Crystal; Symmetry; System; Method; Calculated bandgap [eV]; experiment
Te₂P₂S; R-3m, No. 166; on the lattice of Te2As2S; HSE06+D3; 0.56; -
InVF₃; Pm-3m, No. 221; -1% biaxial strain in the (111) plane; evGW@r²SCAN; 3.35; -
Sc4Au6CuAg; I4mm; -; LAK; 0.00; -
SnKFI₂; P2₁/m, No. 11; +3% biaxial strain in the (001) plane; GW (G0W0@r²SCAN); 3.88; -
CuCaP; P6₃/mmc, No. 194; -; AM05; 0.00; CuCaP (hexagonal, planar Cu-P sheets, P63/mmc): band gap = 0.9 eV (film, optical transmission and reflection)
ordered Sr₀.₅Ca₀.₅PdGa; P-3m1, No. 164; on the lattice of SrCaAu2Ga2; HSE06; 0.00; -
SiCl₃; R-3, No. 148; at 2 GPa; HSE06+D3; 6.19; -
ZrSHCl; R3m; +2.4% uniaxial strain along [1-100]; HSE06+D3(BJ); 2.91; -